Simulation summary

Crystal & Symmetry & Case & Method & Remark & Result & experiment \\
\hline
AlAsO$_{4}$ (aluminum orthoarsenate) & Pbcn & - & r2SCAN meta-GGA & - & shear modulus 176.9 GPa; Young's modulus 430 GPa & - \\
CaCl$_{2}$ (calcium dichloride) & Fm$\bar{3}$m & - & r2SCAN+rVV10 & - & density 2.49 g/cm³; cohesive energy 4.38 eV/atom & CaCl2 (Pnnm): density = 2.15 g/cm³ (given as specific gravity), cohesive energy = 296 kcal/mol, or 4.28 eV per atom \\
V$_{5}$F$_{12}$ & C2 & - & r2SCAN+U & - & magnetic moment 0.4 μB/atom & - \\
MnO (manganous oxide) & P$\bar{4}$3m & - & r2SCAN+U & - & formation energy -1.5 eV/atom & MnO (cubic, Fm-3m): formation enthalpy = -385 kJ/mol (298 K) \\
VO (vanadium(II) oxide) & Pmmn & - & r2SCAN fit to orders & - & magnon bandwidth by the fit to orders 340 meV; Curie-Weiss temperature by the fit to orders -2899 K; magnon speed by the fit to orders 99.6 km/s & - \\
half-Heusler HfRhSb & F-43m & - & r2SCAN meta-GGA & - & formation energy -1.1 eV/atom & - \\
Sr$_{2}$CuO$_{3}$ (distrontium copper trioxide) & Immm & - & r2SCAN+rVV10 & - & density 5.56 g/cm³; energy above competing phases -38 meV/atom; cohesive energy 5.12 eV/atom & - \\
InZrS$_{2}$ & P6$_{3}$/mmc & - & r2SCAN meta-GGA & - & density 4.73 g/cm³; cohesive energy 4.79 eV/atom; states at Fermi level 0.52 per eV per atom & - \\
NaMn$_{3}$Ru$_{3}$P$_{4}$ & P$\bar{6}$m2 & - & DFT (PBE) & - & volume 13 Å³/atom & - \\
NaBeH$_{3}$ & P2$_{1}$2$_{1}$2$_{1}$ & - & r2SCAN meta-GGA & - & computed band gap 5.7 eV & - \\
BaMgSi & P6$_{3}$/mmc & - & r2SCAN meta-GGA & - & density 3.44 g/cm³; cohesive energy 3.19 eV/atom & BaMgSi (anti-PbFCl type, P4/nmm): density = 3.76 g/cm³ (from cell volume, X-ray) \\
Ta$_{3}$Os$_{4}$IrB$_{2}$ & P4/mbm & - & DFT (PBE) & - & density 18.28 g/cm³; energy above competing phases 70 meV/atom; cohesive energy 8.20 eV/atom; states at Fermi level 0.33 per eV per atom & - \\
AlCrO2(OH)2 & Pmc21 & - & DFT (PBE) & - & magnetic moment 0.0 μB/atom & - \\
MgB$_{4}$C$_{2}$N$_{2}$ & Cmce & - & r2SCAN meta-GGA & - & computed least direct gap 2.36 eV & - \\
Rb(ClO$_{4}$)Ne & P6$_{3}$mc & - & HSE06 hybrid DFT & - & computed band gap 7.6 eV & - \\
Hg$_{3}$Te$_{2}$Se & Cc & - & a Pourbaix diagram (r2SCAN+rVV10, with tabulated energies of ions and oxides) & - & largest share of its atoms other than O and H that dissolve or leave as gas at pH 1 from −0.7 to 0.7 V 67 %; volume of the solids with oxygen that it turns into where it is least stable at pH 1 from −0.7 to 0.7 V, over its own 0.0; largest driving force to decompose in water at pH 1 from −0.7 to 0.7 V 0.38 eV per atom & - \\
NaNbN$_{2}$ & I4$_{1}$/amd & - & HSE06 hybrid DFT & - & computed least direct gap 0.50 eV & - \\
K2NiF4-type Sr$_{2}$FeO$_{4}$ & - & double counting: following, kelvin: 600 & PBEsol+DMFT at 600 K, paramagnetic & - & gap of the paramagnet by DMFT 0.0 eV; paramagnet's largest lasting local moment along one axis by DMFT 3.8 μB; largest instantaneous local moment along one axis by DMFT 3.91 μB & - \\
Ba$_{2}$ZrTeO$_{6}$ & R$\bar{3}$ & - & r2SCAN meta-GGA & - & computed band gap 2.3 eV & - \\
K2Li3In3O7 & P31m & - & r2SCAN meta-GGA & - & formation energy -1.8 eV/atom & - \\
NiC$_{4}$N$_{3}$ & Fmmm & - & r2SCAN+rVV10 & without LO-TO splitting & highest zone-center phonon 2293 cm-1 & - \\
PbSnF$_{6}$ & R$\bar{3}$ & - & optB86b-vdW & - & density 6.70 g/cm³; energy above competing phases -41 meV/atom & - \\
Cu$_{3}$VSe$_{4}$ (copper vanadium selenide) & P$\bar{4}$3m & - & r2SCAN+rVV10 & - & density 5.47 g/cm³; energy above competing phases -103 meV/atom; cohesive energy 4.07 eV/atom & - \\
LaAl & Cmcm & - & r2SCAN meta-GGA & - & magnetic moment 0.1 μB/atom & - \\